Calculated properties

According to r2SCAN meta-GGA, Ag2PAsO6 in P-1 has a crystallographic density D_x of 5.757 g/cm3, an average nearest-neighbor distance ⟨d_NN⟩ of 1.770 Å, a unit-cell edge length a of 5.997 Å, a lattice constant b of 6.618 Å, a c-axis length of 6.669 Å and a mean distance between the phosphorus site and the 4 closest atoms of 1.688 Å.

At the r2SCAN meta-GGA level, Zr2VTiSi4 in Pm shows a crystallographic density D_x of 5.153 g/cm3, an average nearest-neighbor distance ⟨d_NN⟩ of 2.519 Å, a unit-cell edge length a of 5.126 Å, a lattice constant b of 3.699 Å, a c-axis length of 6.694 Å and a β angle of the conventional unit cell of 92.09 degrees.

According to r2SCAN meta-GGA, Nb4VCrMn6 in I4/mmm has a crystallographic density D_x of 8.399 g/cm3, an average nearest-neighbor distance ⟨d_NN⟩ of 2.561 Å, a unit-cell edge length a of 4.213 Å, a c-axis length of 17.92 Å, an average distance from V to its 8 nearest neighbors of 2.513 Å and an average distance from Cr to its 8 nearest neighbors of 2.513 Å.

According to r²SCAN+rVV10, Ge2SeS in Cm has a crystallographic density D_x of 4.721 g/cm3, an average nearest-neighbor distance ⟨d_NN⟩ of 2.450 Å, a unit-cell edge length a of 6.376 Å, a lattice constant b of 11.04 Å, a c-axis length of 7.957 Å and a β angle of the conventional unit cell of 105.1 degrees.

At the GGA-PBEsol level, Hf3TaCN3 in Pmm2 shows a crystallographic density D_x of 14.11 g/cm3, an average nearest-neighbor distance ⟨d_NN⟩ of 2.225 Å, a unit-cell edge length a of 3.176 Å, a lattice constant b of 4.490 Å, a c-axis length of 6.358 Å and a mean distance between the tantalum site and the 6 closest atoms of 2.238 Å.

According to HSE06 hybrid DFT, SrCaSn2O6 in Amm2 has a crystallographic density D_x of 6.035 g/cm3, an average nearest-neighbor distance ⟨d_NN⟩ of 2.140 Å, a unit-cell edge length a of 7.615 Å, a lattice constant b of 3.154 Å, a c-axis length of 10.57 Å and an average distance from Ca to its 8 nearest neighbors of 2.506 Å.

According to r²SCAN+rVV10, Sn2Ge2STeSe2 in Pm has a crystallographic density D_x of 5.567 g/cm3, an average nearest-neighbor distance ⟨d_NN⟩ of 2.627 Å, a unit-cell edge length a of 4.581 Å, a lattice constant b of 3.990 Å, a c-axis length of 11.43 Å and a β angle of the conventional unit cell of 90.53 degrees.

According to r2SCAN meta-GGA, Ru2PdAl2 in Fmm2 has a crystallographic density D_x of 8.802 g/cm3, an average nearest-neighbor distance ⟨d_NN⟩ of 2.561 Å and an average distance from Pd to its 14 nearest neighbors of 2.842 Å.

According to r2SCAN meta-GGA, CoIrPt8 in P4/m has a crystallographic density D_x of 20.26 g/cm3, an average nearest-neighbor distance ⟨d_NN⟩ of 2.724 Å, a unit-cell edge length a of 6.168 Å, a c-axis length of 3.903 Å, an average distance from Co to its 12 nearest neighbors of 2.733 Å and an average distance from Ir to its 12 nearest neighbors of 2.773 Å.

At the r2SCAN meta-GGA level, ZrAu in P4/nmm shows a crystallographic density D_x of 12.01 g/cm3, an average nearest-neighbor distance ⟨d_NN⟩ of 2.871 Å, a unit-cell edge length a of 3.540 Å, a c-axis length of 6.363 Å and a mean distance between the zirconium site and the 12 closest atoms of 3.131 Å.

At the r2SCAN meta-GGA level, Mg3AgCu2 in P-3m1 shows a crystallographic density D_x of 5.270 g/cm3, an average nearest-neighbor distance ⟨d_NN⟩ of 2.728 Å, a unit-cell edge length a of 4.501 Å, a c-axis length of 5.530 Å and a mean distance between the silver site and the 8 closest atoms of 2.776 Å.

At the r2SCAN meta-GGA level, α-NaN3 shows a crystallographic density D_x of 1.957 g/cm3, an average nearest-neighbor distance ⟨d_NN⟩ of 1.493 Å, a unit-cell edge length a of 6.085 Å, a lattice constant b of 3.628 Å, a c-axis length of 5.177 Å and a β angle of the conventional unit cell of 105.1 degrees. As measured, it has a = 6.211, b = 3.658, c = 5.323 Å (on the paper's own axes). As measured, NaN3 (F5_1, trigonal, R-3m) has a density of 1.846 g/cm³.

According to r2SCAN meta-GGA, K2RbYI6 in R3 has a crystallographic density D_x of 3.405 g/cm3, an average nearest-neighbor distance ⟨d_NN⟩ of 3.195 Å, a unit-cell edge length a of 8.687 Å, a c-axis length of 22.70 Å and a mean distance between the rubidium site and the 6 closest atoms of 3.642 Å.

According to r2SCAN meta-GGA, arsenopyrite-type RhP2 in P21/c has a crystallographic density D_x of 6.115 g/cm3, an average nearest-neighbor distance ⟨d_NN⟩ of 2.243 Å, a unit-cell edge length a of 6.271 Å, a lattice constant b of 4.847 Å, a c-axis length of 7.113 Å and a β angle of the conventional unit cell of 124.1 degrees. Experiment gives it a density of 6.119 g/cm³ (x-ray) and a = 5.74, b = 5.79, c = 5.83 Å (powder, on the paper's own axes).

According to r2SCAN meta-GGA, Ca4AuGa in P4/mmm has a crystallographic density D_x of 3.948 g/cm3, an average nearest-neighbor distance ⟨d_NN⟩ of 3.126 Å, a unit-cell edge length a of 3.658 Å, a c-axis length of 13.42 Å and a mean distance between the Ca site and its first-shell neighbors of 3.313 Å.

At the r2SCAN meta-GGA level, BaLaCuSe4 in I4mm shows a crystallographic density D_x of 6.109 g/cm3, an average nearest-neighbor distance ⟨d_NN⟩ of 2.759 Å, a unit-cell edge length a of 4.468 Å, a c-axis length of 17.86 Å and a mean distance between the Se site and its first-shell neighbors of 2.650 Å.

At the r2SCAN meta-GGA level, TiC in P-6m2 shows a crystallographic density D_x of 4.624 g/cm3, an average nearest-neighbor distance ⟨d_NN⟩ of 2.210 Å, a unit-cell edge length a of 3.040 Å, a c-axis length of 2.686 Å and a mean distance between the titanium site and the 6 closest atoms of 2.210 Å. When TiC (Fm-3m) is measured, the density is 4.92 g/cm³ (298 K).

According to GGA-PBEsol, Ge2PN3 in P21 (remark: doubtful) has a crystallographic density D_x of 5.309 g/cm3, an average nearest-neighbor distance ⟨d_NN⟩ of 1.706 Å, a unit-cell edge length a of 4.736 Å, a lattice constant b of 5.268 Å, a c-axis length of 5.474 Å and an average nearest-neighbor distance for phosphorus atoms of 1.736 Å.

At the r2SCAN meta-GGA level, Mn4BC in I422 shows a crystallographic density D_x of 7.995 g/cm3, an average nearest-neighbor distance ⟨d_NN⟩ of 2.101 Å, an average distance from B to its 10 nearest neighbors of 2.108 Å and an average distance from C to its 10 nearest neighbors of 2.108 Å.

At the r²SCAN+D3(BJ) level, InTe in C2/m shows a crystallographic density D_x of 5.637 g/cm3, an average nearest-neighbor distance ⟨d_NN⟩ of 2.811 Å, a unit-cell edge length a of 18.40 Å, a lattice constant b of 4.323 Å, a c-axis length of 11.01 Å and a β angle of the conventional unit cell of 101.8 degrees. Experiment gives InTe (tetragonal, I4/mcm) a density of 6.29 g/cm³.

According to r2SCAN meta-GGA, Zn3Ge3P3SbAs2 in Cm has a crystallographic density D_x of 4.835 g/cm3, an average nearest-neighbor distance ⟨d_NN⟩ of 2.361 Å, a unit-cell edge length a of 6.879 Å, a lattice constant b of 11.92 Å, a c-axis length of 6.911 Å and a β angle of the conventional unit cell of 109.3 degrees.

At the r2SCAN meta-GGA level, Ga7P3Bi2Sb2 in R3m shows a crystallographic density D_x of 5.702 g/cm3, an average nearest-neighbor distance ⟨d_NN⟩ of 2.494 Å, a unit-cell edge length a of 4.176 Å, a c-axis length of 71.89 Å and a mean distance between the gallium site and the 4 closest atoms of 2.565 Å.

At the r2SCAN meta-GGA level, MgSc3Fe2 in P4/mmm shows a crystallographic density D_x of 4.209 g/cm3, an average nearest-neighbor distance ⟨d_NN⟩ of 2.734 Å and an average distance from Fe to its 8 nearest neighbors of 2.684 Å.

According to r²SCAN+D3(BJ), Sb4TeSe5 in Cm has a crystallographic density D_x of 5.962 g/cm3, an average nearest-neighbor distance ⟨d_NN⟩ of 2.830 Å, a unit-cell edge length a of 19.78 Å, a lattice constant b of 4.068 Å, a c-axis length of 7.041 Å and a β angle of the conventional unit cell of 96.96 degrees.